Computed values

KNbF₆ (potassium niobium fluoride) in Fm3̄m, no. 225 / r2SCAN meta-GGA / V/N 23.5 Å3/atom [observed: KNbF6 (P-4c2): volume = 16.85 Å³/atom (diffraction)]
MnPb₈O (manganese lead oxide) in R3̄m, no. 166 / a learned potential, which relaxed it where DFT didn't / MLIP equilibrium volume V0 26.58 Å3/atom / formation energy (MLIP relaxation, no DFT) -0.359 eV per atom / energy above hull after MLIP-only relaxation 49 meV atom⁻¹
Hf₃Ru₃Ge₂Sb in P6̄2m, no. 189 / r2SCAN meta-GGA / calculated density 11.94 g/cm³ / cohesion energy 6.06 eV per atom / DOS at EF 0.375 per eV per atom
K₂FeCl₆ (potassium iron chloride) in Fm3̄m, no. 225 / r²SCAN+U+rVV10 / magnetic moment 0.44 μ_B/atom
YCuSe₂ (yttrium copper selenide) in P3m1, no. 156 / HSE06 hybrid DFT / calculated E_gap 2.10 eV
NaPd₃H₆ (sodium palladium hydride) in Cmmm, no. 65 / r2SCAN meta-GGA / QTAIM atomic charge q(H) -0.22 e
Mg-Zr-Cu compound MgZr₂Cu₃ in P3̄m1, no. 164 / DFT (PBE) / E_form -0.15 eV per atom
Th₂B₃S₂ in I4/mmm, no. 139 / r2SCAN meta-GGA / V/N 17.2 Å3/atom